First-principles data

EuPO4 (space group P21/c) by r2SCANh => bulk modulus K 128 GPa; vs expt.: bulk modulus = 127 GPa (polycrystal)
rock-salt lead selenide (space group Fm3̄m) by HSEsol => bulk modulus K 56 GPa; vs expt.: bulk modulus = 47.7 GPa (cubic, from elastic constants)
tetragonal MgTa₂O₆ (magnesium tantalate) (space group P4₂/mnm) by PBE => a-axis length 4.774 angstrom, unit-cell edge length c 9.250 angstrom; vs expt.: a = 4.713, c = 9.187 Å (trirutile)
grossite calcium dialuminate by SCAN => volume 12.3 Å³ per atom; vs expt.: volume = 12.42 Å³/atom (295 K, diffraction)